Simulation summary

Task: estimate the PBE result for InGa$_3$PBi$_3$ (space group R3m).
Answer: cell volume per atom 32 A^3/atom

Task: estimate the AM05 result for B2 LiMg.
Answer: cell volume per atom 20 A^3/atom

Q: What does PBE+D3(BJ) give for 4Hc-TaSe2 (space group P63mc)?
A: The cell volume per atom is 21 A^3/atom.
In experiments on TaSe2 (P63mc), the volume is 21.75 Å³/atom (diffraction).

Task: estimate the PBE+D3(BJ) result for ordered GaTe$_{0.5}$Se$_{0.5}$ (space group P3m1).
Answer: cell volume per atom 27 A^3/atom

Q: What does WC give for Mg2SnGe5O8 (space group Pm)?
A: The cell volume per atom is 14 A^3/atom.

Task: estimate the PBE result for RhCu$_2$Ni (space group Pmm2).
Answer: cell volume per atom 12 A^3/atom

Task: estimate the PBE result for IrO2 (space group P42/mnm).
Answer: cell volume per atom 11 A^3/atom
Experimentally, IrO2 (P42/mnm) has a volume of 10.68 Å³/atom (diffraction).

Task: estimate the PET-OMat-S (machine-learned potential) result for InGaAlN$_3$ (space group P2$_1$).
Answer: cell volume per atom 13 A^3/atom

Task: estimate the r2SCAN result for ordered Al$_{0.75}$In$_{0.25}$P$_{0.25}$As$_{0.5}$Sb$_{0.25}$ (space group Amm2).
Answer: cell volume per atom 20 A^3/atom

Q: What does SevenNet-0 (machine-learned potential) give for titanium dioxide (space group I-42d)?
A: The cell volume per atom is 25 A^3/atom.
In experiments on TiO2 (P42/mnm), the volume is 10.41 Å³/atom (diffraction).

Q: What does PET-OMAD-S (machine-learned potential) give for ordered Cd$_{0.5}$Zn$_{0.5}$Te$_{0.75}$Se$_{0.25}$ (space group R3m)?
A: The cell volume per atom is 30 A^3/atom.

Q: What does PBE+D3(BJ) give for TaWSe$_4$ (space group C2/m)?
A: The cell volume per atom is 21 A^3/atom.

Q: What does PBEsol give for diiron silicide (space group Fmmm)?
A: The cell volume per atom is 10 A^3/atom.

Task: estimate the CHGNet 0.3.0 (machine-learned potential) result for Mn3Sn (space group P63/mmc).
Answer: cell volume per atom 14 A^3/atom
In experiments on it, the volume is 15.77 Å³/atom (diffraction).

Q: What does PBEsol give for Sc3Ga2Al3N8 (space group Pm)?
A: The cell volume per atom is 12 A^3/atom.

Q: What does r2SCAN give for Sr$_3$ZrHf$_2$O$_9$ (space group Cmmm)?
A: The cell volume per atom is 14 A^3/atom.